Calculated properties

Within PBE, Pb3Se2Te (C2/c) is found to have an energy difference ΔE with respect to the C2/m ordered configuration of 3.488 meV atom⁻¹. An atomically thin sheet of BN was studied in PBE0@PBE, where its ionization potential equals 7.01 eV. Zr2As3PS12 (Pm) was studied in PBE, where its cell volume per atom equals 28.1 Å³/atom. Within rigid-ion Morse (force field), MgZrO3 (R3c) is found to have a cell volume per atom of 11.7 Å³/atom. spinel CdAl2O4 (Fd-3m) (-0.8% [001] uniaxial strain) was studied in PBEsol, where its E_strain equals 0.258 meV atom⁻¹ and its uniaxial stress (+ tensile, − compressive) equals -0.891 GPa. Within PBEsol, InBiO2 (P63/mmc) is found to have a calculated energy gap of 0.00 eV. Within PBE, KH (Fm-3m) is found to have a static dielectric constant ε0 of 8.3. Within r2SCAN, ordered Sn0.1Si0.4Ge0.5 (Cm) is found to have a CBM effective mass of 0.25 m_e. AgIn2 (P6/mmm) was studied in PBEsol, where its formation energy from the elements equals 0.15 eV/atom. Within PBEsol, ordered Ge0.75Sn0.25 (P3m1) is found to have an average DOS within approximately ±0.2 eV of the Fermi level of 0.096 states/eV per atom. Ti2CoCu (P4/mmm) was studied in MACE-MPA-0 (machine-learned potential), where its elastic constant C44 equals 29.25 GPa, its Voigt-Reuss-Hill Poisson ratio ν_VRH equals 0.424, its longitudinal sound velocity vl (polycrystalline) equals 4.956 km s⁻¹, its aggregate shear-wave velocity VS equals 1.796 km s⁻¹ and its Debye temperature ΘD from the average sound velocity equals 252.8 K. NbW2Mo (Pm) was studied in PBE, where its cell volume per atom equals 16.4 Å³/atom. ordered Ge0.5Si0.5C (R3m) was studied in PBE, where its VRH shear modulus G equals 164.7 GPa, its Young's modulus (Voigt–Reuss–Hill average) equals 383.9 GPa, its elastic constant C11 equals 440.3 GPa, its elastic constant C12 equals 83.22 GPa and its elastic constant C13 equals 51.02 GPa. Within PBEsol, ScIn2BN4 (P3m1) is found to have a directional harmonic mean hole mass ⟨1/mh*⟩⁻¹ of 0.671 m_e. Within PBEsol, ordered Ti0.5Zr0.5N (P4/mmm) (under 4 GPa pressure) is found to have a cell volume per atom of 10.5 Å³/atom. Within PW91, AgAl (R-3m) (+2.4% uniaxial strain along [0001]) is found to have an average DOS within approximately ±0.2 eV of the Fermi level of 0.335 states/eV per atom and a mean Fermi velocity ⟨vF⟩ of 10.11 10⁵ m/s. Experimentally, unstrained AuAl2 (Fm-3m) has a band gap of 0 eV (a metal, no gap). purple plague (AuAl2) (Fm-3m) (+1.5% uniaxial strain along [001], other dimensions held) was studied in PBEsol, where its calculated energy gap equals 0.00 eV. Experimentally, HfO2 (phase not stated) has a band gap of 6.0 eV (gate dielectric). Within r2SCAN, rutile HfO2 is found to have a calculated energy gap of 4.47 eV. wurtzite CdS (P63mc) ((0001)-plane biaxial strain: -1%) was studied in MACE-MPA-0 (machine-learned potential), where its E_strain equals 1.445 meV atom⁻¹ and its mean biaxial stress (tension positive) equals -0.890 GPa. SnGeSi2O8 (Cmm2) was studied in SevenNet-0+D3(BJ) (machine-learned potential), where its K0 equals 231 GPa. Within WC, B2 TiZn (Pm-3m) ((001)-plane biaxial strain: +0.8%) is found to have a frequency of the lowest Γ-point optical mode (negative values denote imaginary frequencies) of 228.8 1/cm. As measured, Pt2Si (I4/mmm) has a volume of 15.49 Å³/atom (diffraction). Pt2Si (I4/mmm) was studied in PBEsol, where its cell volume per atom equals 15.3 Å³/atom. ordered CdSe0.4Te0.6 (I-4m2) (+3.6% shear deformation between [110] and [001]) was studied in bond-order (force field), where its E_strain equals 2.970 meV atom⁻¹ and its shearing stress (τ) equals 0.862 GPa. B2 ErZn was studied in PBEsol, where its calculated energy gap equals 0.00 eV. WMo3S8 (Pmm2) (+5.4% shear strain between [100] and [010]) was studied in GW (G0W0@PBE), where its calculated energy gap equals 1.16 eV. Within PBEsol, TaRuC2 (P4/mmm) is found to have a total magnetic moment per atom of 0.09 Bohr magnetons per atom. AlB5As6 (P-6m2) was studied in SevenNet-l3i5+D3(BJ) (machine-learned potential), where its frequency of the lowest Γ-point optical mode (negative values denote imaginary frequencies) equals -367.3 1/cm. Within SevenNet-l3i5+D3(BJ) (machine-learned potential), KNbCl6 (F-43m) ((001)-plane biaxial strain: +0.8%) (remark: without LO-TO splitting) is found to have a highest Γ-point phonon frequency of 359 1/cm. Within PBEsol, LiNiP2O7 (C2) ((100)-plane biaxial strain: +1.6%) is found to have a cell volume per atom of 10.1 Å³/atom. Within HSE06@PBE, InAlO3 (R32) ((10-10)-plane biaxial strain: -3.6%) is found to have a calculated energy gap of 4.05 eV. CsLuS2O8 (C2/m) (+1.5% biaxial strain in the (100) plane) was studied in PBE+D3(BJ) (remark: doubtful), where its directional harmonic mean hole mass ⟨1/mh*⟩⁻¹ equals 4.037 m_e. Mg3Zn2CdS3Se3 (P31m) (-2.4% [0001] uniaxial strain) was studied in PET-OMAD-S (machine-learned potential), where its cell volume per atom equals 23.2 Å³/atom.